trigonal Si3Ge2Sn (P3m1), B_{Si} defect (next to 3 Si and 1 Sn), 1 of 12 replaced / GGA-PBE / density of states within about 0.4 eV of the Fermi level: 0.094 states/eV per atom
monoclinic ordered Sb2Se1.5Te1.5 (Pm), free-standing 2D crystal, layer number N = 1 / GGA-PBE / hole mass (harmonic mean over directions): 0.643 m_e
rhombohedral ordered In0.8Al0.2As (R3m), (11-20) surface plane, 8.5-Å-thick slab / PBEsol+D3(BJ) / calculated band gap: 1.14 eV
trigonal ordered Si0.5Ge0.25Sn0.25 (P3m1), (11-20) surface plane, d_slab = 10.3 Å, hydrogen termination / GGA-PBEsol / calculated smallest direct gap: 1.298 eV
trigonal Cu2AsBr (P3m1), (11-20) surface plane, 5.3-Å-thick slab / RPBE (remark: doubtful: it includes the strain energy of another functional's geometry) / surface energy: -0.05 J/m2
FeTa2O6 (P42/mnm) / r²SCAN / largest spin moment on one atom: 3.661 μB; vs experiment: ordered moment = 4.08 μB (for Fe)
monoclinic SnBiSbTe4 (C2/m) / rev-vdW-DF2 / mean spacing of the layers: 13.85 Å
tetragonal VTaC2 (vanadium tantalum carbide) (P4/mmm), N_{i}⁰ defect, supercell size: 32 atoms / GGA-PBEsol / density of states within about 0.4 eV of the Fermi level: 0.436 states/eV per atom
monoclinic ordered TiGe0.75Si1.25 (C2), Ti_{Ge}⁰ defect (site 3 of 3), relative to the pure elements, supercell of 36 atoms / GGA-PBEsol / defect formation energy: 0.59 eV
In4TeSe2S (P3m1), neutral Se-on-Te antisite (site 2 of 2), 48-atom cell / r²SCAN+D4 / calculated widest gap near the Fermi level: 0.594 eV / calculated gap between filled and empty levels: 0.594 eV
orthorhombic NiGe (Pnma), (001) surface plane, 5.7-Å-thick slab / GGA-PBE / calculated band gap: 0.00 eV
trigonal ordered PtSe0.25S1.75 (P3m1), free-standing 2D crystal, 3-layer slab / HSE03 (remark: doubtful) / ionization energy: 5.83 eV
tetragonal GeO2 (I4_1/amd) / revPBE+D3(BJ) / volume: 10.8 Å³/atom; vs experiment: GeO2 (P42/mnm): volume = 9.26 Å³/atom (diffraction)
trigonal IrCo3Ni2 intermetallic (P-3m1) / PET-OMat-S (machine-learned potential) / elastic constant C44: 91.59 GPa
monoclinic Pb2SnGeCl8 (Pm) / HSEsol / calculated band gap: 3.74 eV
hexagonal TlScS2 (thallium scandium sulfide) (P6_3/mmc), Sn_{Sc} defect, +1% (0001) epitaxial strain, dopant fraction 1/8 / GGA-PBEsol / lattice constant a: 3.766 Å / lattice constant c: 14.70 Å / mean distance from the doped site to its 6 nearest neighbours: 2.647 Å / change in volume per atom: 0.371 %